Simulation summary

Crystal & Symmetry & Case & measured & Theory & Atomic volume [A^3/atom] \\
\hline
Fe3Ge & Fm-3m & - & Fe3Ge (P63/mmc): volume 12.21 Å³/atom (diffraction) & DFT (PBEsol) & 11.2 \\
Cs2PbCl6 & P-3m1 & - & Cs2PbCl6 (Fm-3m): volume 31.57 Å³/atom (diffraction) & PET-OMat-S (machine-learned potential) & 35.6 \\
Ba$_2$SrWO$_6$ & Fm-3m & - & - & DFT (PBEsol) & 15.8 \\
Ca$_2$ScAg$_3$ & P4/mmm & - & - & r2SCAN+D3(BJ)-ATM & 22.7 \\
AgAlSe$_2$ (silver aluminium selenide) & P3m1 & biaxial ε$_∥$ = -1.5%, (0001) plane & unstrained AgAlSe2 (I-42d): volume 23.83 Å³/atom (diffraction) & PET-OMat-S (machine-learned potential) & 21.5 \\
MgY2ScO & P4/mmm & - & - & SevenNet-0 (machine-learned potential) & 21.0 \\
NaFeO$_3$ & R-3 & - & - & DFT (r2SCAN) & 10.9 \\
fcc platinum & - & - & volume 15.08 Å³/atom (diffraction) & DFT-LDA & 14.7 \\
delafossite LaCuO$_2$ & - & biaxial ε$_∥$ = -1.2%, (0001) plane & unstrained LaCuO2 (R-3m): volume 18.10 Å³/atom (diffraction) & PBEsol+U & 17.3 \\
RbCaCO$_3$F & P-6m2 & - & RbCaCO3F (P-62m): volume 15.51 Å³/atom (293 K, diffraction) & r2SCAN+D3(BJ) & 14.8 \\
Zr$_2$Al$_3$ & P4/m & - & - & HISS+SOC & 18.5 \\
Rb$_2$TeBr$_4$I$_2$ & I4/m & - & - & PET-OMat-S (machine-learned potential) & 42.1 \\
Zr2AuP & Amm2 & - & - & PET-OMat-S (machine-learned potential) & 19.0 \\
BaAl$_2$O$_4$ (barium aluminate) & P6$_3$22 & ε_[1-100] = +1.5%, uniaxial & unstrained BaAl2O4 (P6322): volume 14.88 Å³/atom (diffraction) & B3LYP+SOC & 15.4 \\
LiCa$_3$Ru$_2$Ga$_6$ & R3m & - & - & SOGGA & 17.8 \\
Bi$_2$Ge$_2$O$_7$ & C2/m & at 12 gigapascals & - & DFT (r2SCAN) & 12.2 \\